First-principles data

At the DFT-PBEsol level, PtPdSc₂Sb₂ (space group P-4m2, No. 115) shows a mean atomic volume of 20.9 Å³ per atom. At the RPBE level, the (110) surface of NaAgO (space group F-43m) (6.0 Å film) (remark: doubtful: it includes the strain energy of another functional's geometry) shows a specific surface energy of 0.32 J/m2. According to optB88-vdW, Zr3Cu2Au2Pb2 (space group Amm2) has a formation energy per atom of -0.13 eV per atom. At the PET-OMat-S+D3(BJ) (machine-learned potential) level, a freestanding sheet of NbBiC₂ (space group R3m, No. 160) (4-layer slab) shows a cleavage energy E_cl of 0.57 J/m2. According to DFT (LDA), the (100) surface plane of D023 hafnium trialuminide (space group I4/mmm, No. 139) (5.9 Å thick) has an average distance from each atom to its closest neighbor of 2.785 angstrom, a film thickness (nucleus to nucleus) of 4.151 angstrom and a minimum nearest-neighbour distance of 2.756 angstrom. According to DFT-HSE06, the (10-10) surface plane of chromic fluoride (space group R-3c, No. 167) (7.1 Å thick) has a max. atomic spin moment m_s of 2.424 μ_B. According to DFT-PBE, Sn₂Ni₃Sb₂ (space group C2/m, No. 12) (remark: doubtful: it includes the strain energy of another functional's geometry) has a formation energy per atom of -0.16 eV per atom. According to PW91, B2 ScRu (space group Pm-3m) has a DOS near E_F (about ±0.2 eV) of 0.949 states/eV per atom and an average electron speed at the Fermi level of 5.019 10⁵ m/s. At the DFT-PBE level, the (001) surface of MgMnGe (space group P4/nmm) (6.4 Å film) shows a DOS near E_F (about ±0.2 eV) of 0.578 states/eV per atom and a max. atomic spin moment m_s of 2.257 μ_B. According to DFT (LDA), C incorporated on the B sublattice (next to 6 B) in boron subarsenide (B₆As) (1-in-24 replacement) has a computed width of the largest electronic gap close to E_F of 2.527 eV and a computed electronic gap between occupied and empty levels of 0.000 eV. In experiments on undoped B6As (R-3m), the band gap is 3.47 eV (0 K, photoluminescence at 8-294 K). According to HSE06@PBE, a freestanding sheet of CdGeCl₆ (space group R3, No. 146) (1L) has an IP of 8.72 eV. At the DFT-PBEsol level, ZrGe (space group Fm-3m) shows a mean atomic volume of 19.8 Å³ per atom. According to BLYP, TiZrSi₂ (space group Pmc2₁, No. 26) has a DOS near E_F (about ±0.2 eV) of 0.296 states/eV per atom. At the DFT-PBE level, Bi incorporated on the Zr sublattice in t-zirconium(IV) oxide (1-in-8 replacement) shows a computed width of the largest electronic gap close to E_F of 2.933 eV and a computed electronic gap between occupied and empty levels of 0.172 eV. In experiments on undoped ZrO2 (tetragonal, P42/nmc), the band gap is 5.8 eV. At the DFT-r2SCAN level, Ti₃LaSi₄ (space group Pm, No. 6) shows a formation energy per atom of -0.55 eV per atom. According to PET-OMAD-S+D3(BJ) (machine-learned potential), Al₃GaB₂N₆ (space group Cm, No. 8) has a Debye temperature derived from elastic moduli of 947.8 K.